Computed values

* A15 GaMo3: r2SCAN volume 15.1 Å³ per atom; vs experiment: volume 15.11 Å³/atom (300 K, diffraction)
* LaP7 [P21/c]: r2SCAN+rVV10 net magnetic moment μ 0.00 μB per atom
* In2ZnGeN4 [Pmn21]: r2SCAN+rVV10 density ρ 6.63 g/cm³, formation energy ΔEcp relative to the most competing phases 21 meV/atom, atomization energy per atom 4.03 eV atom⁻¹
* ReSc6O12 [R-3]: HSE06 calculated minimum direct energy gap 1.59 eV, calculated band-gap energy (incl. SOC) 1.57 eV
* MnCuCl3 [R-3]: r2SCAN+U+rVV10 density ρ 3.58 g/cm³, formation energy ΔEcp relative to the most competing phases 18 meV/atom
* Pb3La4(100) slab [I-43d]: r2SCAN surface formation energy 0.87 J/m2
* ordered ZnSe0.25S0.75 [R3m], nickel in an interstitial position (Ni(i)): the study of a defect (r2SCAN, against HSE06's band edges) formation energy of the defect with the Fermi level at mid-gap, under growth conditions that favour it 2.09 eV, midgap interstitial formation energy E_form relative to the elemental phase 2.09 eV
* Sr2F5 [C2/m]: r2SCAN net magnetic moment μ 0.00 μB per atom
* Ga8As7N [F-43m]: r2SCAN+rVV10 formation enthalpy -0.34 eV atom⁻¹
* Mg15TaSi16O48 [Cm]: r2SCAN volume 8.5 Å³ per atom
* Mo5B3 [I4/mcm], zinc in an interstitial position (Zn(i)): r2SCAN difference in total cell magnetic moment (with minus without one interstitial Zn atom) 0.00 Bohr magnetons
* AgCd2GaSe4 [Cm]: HSE06 with spin-orbit coupling where it matters, at 300 K hole density-of-states effective mass (HSE06) 0.86 m_e
* wurtzstannite copper zinc silicon selenide: r2SCAN volume 21.1 Å³ per atom
* Bi2AgKO4 [C2]: G0W0@r2SCAN calculated G0W0 band gap 2.40 eV
* In2GeSiSe6 [P31m]: r2SCAN+rVV10 density ρ 5.28 g/cm³, formation energy ΔEcp relative to the most competing phases 0 meV/atom, atomization energy per atom 3.61 eV atom⁻¹
* Ga31OsSb8As24 [Cm]: r2SCAN+rVV10 net magnetic moment μ 0.00 μB per atom
* Co2TaB4(001) slab [Immm], NSP calculation: r2SCAN surface formation energy 2.79 J/m2
* rhombohedral germanium monotelluride: r2SCANh volume 28.1 Å³ per atom; vs experiment: GeTe (Fm-3m): volume 27.16 Å³/atom (diffraction)
* Cu2CdGeTe4 [I-4], face: (0 0 1): r2SCAN+rVV10 area fraction of {001} facets in the Wulff shape 0.0 %
* Sc6SeO12 [R-3]: r2SCAN bulk modulus 184 GPa
* Ga2InNi3(20-21) slab [P6/mmm], NSP calculation: r2SCAN vacuum work function 4.49 eV
* Hf4ZnN3 [P63/mmc]: r2SCAN net magnetic moment μ 0.00 μB per atom
* InMg2AgTe4 [I-42m]: an optimally tuned hybrid with spin-orbit coupling calculated Eg 2.28 eV
* Hg2ZnSe2S [Cmc21]: r2SCAN+rVV10 formation enthalpy -0.44 eV atom⁻¹
* Pd3S8(10-11) slab [R-3]: RPBE RPBE adsorption energy of OH 0.83 eV, RPBE adsorption energy of OOH 4.17 eV, difference in adsorption energies ΔΔE_ads(OH − OOH) at the RPBE level -3.342 eV
* Sn5As3O12F [P63/m]: r2SCAN formation enthalpy -1.37 eV atom⁻¹
* ZnMg2S3 [Cmc21]: r2SCAN+rVV10, without spin-orbit coupling, averaged at 300 K, over all directions direction-averaged hole mass 1.41 m_e
* Hg2SiTe4 [I-4]: r2SCAN+rVV10 formation enthalpy -0.15 eV atom⁻¹
* SnAuRbSe3 [C2/m]: HSE06 calculated minimum direct energy gap 1.83 eV, calculated band-gap energy (incl. SOC) 1.74 eV
* Fe5Ga3 [Cmmm], (110) surface: r2SCAN vacuum work function 4.50 eV
* CaSi7N10(100) slab [Pc]: r2SCAN surface formation energy 1.60 J/m2
* Au2BaO4 [I41/a], start: r²SCAN: GW (G0W0@r2SCAN) calculated Eg 3.16 eV